First-principles data

## AlB2-type MgB$_2$ (11$\bar{2}$0) surface (#191), 6.2 Å film
PBE+D3(BJ) results
theoretical E$_g$: 0.00 eV
experiment: bulk MgB2 (P6/mmm): band gap 0 eV (a metal, no gap)